HSEsol run on B2 LuPd finished: atomic volume = 19.7 Å³ per atom; vs experiment: volume = 19.91 Å³/atom (diffraction)
rVV10 run on titanium dibromide (TiBr2) (P-3m1) (remark: in its own antiferromagnetic order) finished: magnetization M = 0.00 Bohr magnetons per atom
RPBE run on matlockite-type bismuth oxide iodide (remark: it relaxed far from the starting structure) finished: atomic volume = 31.8 Å³ per atom; vs experiment: volume = 24.34 Å³/atom (295 K, diffraction)
r2SCAN+D4 run on cubic barium zirconate (remark: the highest of several) finished: LO phonon frequency at Γ = 697 1/cm